Q: What does PET-OMat-S (machine-learned potential) give for AlVC2 in R3m, No. 160?
A: The V/N is 12 A^3/atom.

Q: What does r2SCAN give for CaZnSi2O6 clinopyroxene?
A: The V/N is 11 A^3/atom.
Experimentally, CaZnSi2O6 (C2/c) has a volume of 11.10 Å³/atom (298 K, diffraction).

Q: What does PBE give for In3Al4As3Sb4 in R3m?
A: The V/N is 30 A^3/atom.

Q: What does PBE give for LaIr3Si2 in P6/mmm, No. 191 (-1% biaxial strain in the (0001) plane)?
A: The V/N is 17 A^3/atom.

Task: estimate the MACE-MPA-0 (machine-learned potential) result for PbCaZr2O6 in I-42m, No. 121.
Answer: V/N 14 A^3/atom

Q: What does WC give for Cs4BiNbCl12 in R-3m, No. 166?
A: The V/N is 30 A^3/atom.

Q: What does LDA give for palladosilicide (dipalladium silicide)?
A: The V/N is 14 A^3/atom.
In the lab, it shows a volume of 13.94 Å³/atom (diffraction).

Task: estimate the PBE result for In2Sc5AlN8 in P3m1, No. 156.
Answer: V/N 14 A^3/atom

Q: What does RPBE give for yttrium(III) fluoride (YF3) in Pm-3m, No. 221 (started as Pm-3m)?
A: The V/N is 21 A^3/atom.
Experiment gives YF3 (Pnma) a volume of 11.96 Å³/atom (diffraction).

Task: estimate the PET-MAD-S 1.6 (machine-learned potential) result for PbSiGe2 in P-4m2 (+0.5% uniaxial strain along [110]).
Answer: V/N 26 A^3/atom

Task: estimate the PET-MAD-S 1.6 (machine-learned potential) result for Pt2ZnCoO4 in P2/m, No. 10 (-3% biaxial strain in the (100) plane).
Answer: V/N 10 A^3/atom

Task: estimate the PBEsol result for Ga2Al2SbPAs2 in C2, No. 5.
Answer: V/N 24 A^3/atom

Q: What does PET-MAD-S 1.6 (machine-learned potential) give for beta-trisilicon tetranitride in P6_3/m, No. 176 (at 4 GPa)?
A: The V/N is 10 A^3/atom.
In the lab, Si3N4 (P63/m) at ambient pressure shows a volume of 10.39 Å³/atom (200 K, diffraction).

Q: What does LDA give for FeNi2Se4 in Fd-3m, No. 227?
A: The V/N is 16 A^3/atom.

Task: estimate the MACE-MPA-0 (machine-learned potential) result for Mg2Lu in P6_3/mmc, No. 194.
Answer: V/N 25 A^3/atom

Q: What does PET-MAD-S 1.6 (machine-learned potential) give for BaSrPb6 in Fm-3m, No. 225?
A: The V/N is 33 A^3/atom.

Task: estimate the PBE result for PdCo3Ge4 in Pm, No. 6.
Answer: V/N 14 A^3/atom

Task: estimate the LDA result for BiAlS3 in R3c (at 0.5 GPa).
Answer: V/N 20 A^3/atom

Task: estimate the PBE result for Na5AuO2S in P4/mmm, No. 123 (-2.4% biaxial strain in the (001) plane).
Answer: V/N 19 A^3/atom

Task: estimate the PET-OMAD-S (machine-learned potential) result for AuAgGa2 in Fm-3m, No. 225 (at 3 GPa).
Answer: V/N 16 A^3/atom

Q: What does Stillinger-Weber (force field) give for Hg3S2Se in P3m1, No. 156?
A: The V/N is 26 A^3/atom.

Q: What does PBEsol give for cubic Laves phase ZrV2 (-1.2% biaxial strain in the (001) plane)?
A: The V/N is 16 A^3/atom.
Measurements on unstrained ZrV2 (Fd-3m) find a volume of 17.23 Å³/atom (diffraction).

Q: What does PET-OMat-S (machine-learned potential) give for hcp metallic silver (-1.5% biaxial strain in the (0001) plane)?
A: The V/N is 18 A^3/atom.
Experiment gives unstrained Ag (P63/mmc) a volume of 17.81 Å³/atom (diffraction).

Q: What does PET-OMat-S (machine-learned potential) give for ZrHf3Si4 in Pm, No. 6 (+2.4% biaxial strain in the (001) plane)?
A: The V/N is 18 A^3/atom.

Task: estimate the GFN1-xTB (tight binding) result for Ga4NPAs2 in Cm, No. 8.
Answer: V/N 20 A^3/atom

Task: estimate the PET-OMat-S (machine-learned potential) result for GeSi3C4 in P3m1 (-0.5% biaxial strain in the (0001) plane).
Answer: V/N 11 A^3/atom

Task: estimate the PW91 result for Ni3Sn in Fm-3m, No. 225.
Answer: V/N 13 A^3/atom
As measured, it has a volume of 13.37 Å³/atom (diffraction).

Task: estimate the PET-OMAD-S (machine-learned potential) result for Cd5Se2Te3 in R3m, No. 160.
Answer: V/N 32 A^3/atom

Task: estimate the LDA result for GeHf5N8 in Pm, No. 6.
Answer: V/N 15 A^3/atom

Q: What does PBEsol give for FePtPdNi in Pmmm, No. 47 (-4.5% biaxial strain in the (010) plane)?
A: The V/N is 13 A^3/atom.

Q: What does SevenNet-0 (machine-learned potential) give for CaCuP in P6_3/mmc, No. 194 (+0.5% biaxial strain in the (0001) plane)?
A: The V/N is 19 A^3/atom.

Task: estimate the PET-OMat-S (machine-learned potential) result for Hf2Zr2AuCu in C2/m, No. 12 (-4.5% biaxial strain in the (010) plane).
Answer: V/N 19 A^3/atom